Calculated properties

crystal; space group; theory; average volume per atom [Å3/atom]; observed
Hg₄ZnS₃Se₂; R3m; Stillinger-Weber (force field); 25.2; -
AgZnPO4; I-4; r²SCAN; 14.2; AgZnPO4 (P21/c): volume = 14.08 Å³/atom (296 K, diffraction)
MgCd; P4/mmm; CHGNet 0.3.0 (machine-learned potential); 21.6; MgCd (Pmma): volume = 21.31 Å³/atom (diffraction)
1T-HfTe₂; -; LDA; 27.6; -